CoCuAl₂ [I4/mmm, No. 139] by revTPSS -> DOS near EF (about ±0.2 eV) 0.487 states/eV per atom
LaMnSiN [P4/nmm, No. 129] by PBEsol -> C13 99.40 GPa, C33 294.4 GPa, C44 74.49 GPa, maximum local spin moment 1.500 μB, magnetocrystalline anisotropy energy (positive for an easy axis) 0.018 meV per atom, Ku 0.187 MJ/m³
MoSiO₂ [P3m1, No. 156], at 2 GPa by HSE06 -> computed bandgap energy 0.0 eV
CsK₅As₂ [P3m1, No. 156] by r²SCAN -> calculated density 2.533 g/cc, average nearest-neighbor distance ⟨dNN⟩ 3.423 Å, unit cell dimension a 5.838 Å, cell length c 10.62 Å, mean As-site bond distance (CN = 11) 3.641 Å
Pt₄Zn₃Al [I4/mmm, No. 139] by SevenNet-0 (machine-learned potential) -> ΔHf -0.7 eV atom⁻¹
NbPt₃ [Pm-3m, No. 221] by r²SCAN -> DOS near EF (about ±0.2 eV) 1.291 states/eV per atom, average band velocity magnitude at EF 2.614 10⁵ m/s
Ti₃VMo₄Pd₄ [Amm2, No. 38] by HSE06 -> DOS near EF (about ±0.4 eV) 0.474 states/eV per atom
C6H8B2Se4 [P-1] by HSE06+BSE -> Eb (lowest direct exciton) 0.832 eV, optical gap (lowest bright exciton) 2.425 eV
Ta₅C₃As₂ [R-3m, No. 166], at the lattice parameters of Ta₅C₃P₂ by r2SCAN+SOC -> DOS near EF (about ±0.2 eV) 0.352 states/eV per atom
W₂Se [C2/m, No. 12] by GFN1-xTB (tight binding) -> volume 19 Å3/atom
MoIr₃Si₅ [P3m1, No. 156] by HSE06 -> softest optical mode frequency at q = 0 (negative if unstable) 55.60 1/cm
Fe5CoNi [R3m], +1.5% biaxial strain in the (10-10) plane by PBEsol (remark: doubtful: the cells may be in different spin or electronic states, so their differences needn't come from the stated change) -> magnetic moment 0.7 μB/atom
W2AuSe4 [Fd-3m] by LDA -> volume 21 Å3/atom
CuAl2-type iron digermanide by WC -> DOS near EF (about ±0.2 eV) 0.478 states/eV per atom, spin polarization around the Fermi energy -13.90 %, maximum local spin moment 1.316 μB; vs expt.: ordered moment = 1.2 μB (tetragonal Al2Cu type, for Fe)
GeSiO₄ [Fdd2, No. 43] by HSE06 -> computed direct gap Eg,dir 6.443 eV
BaPdBi₂ [Cmcm, No. 63] by PET-MAD-S 1.6 (machine-learned potential) -> volume 31 Å3/atom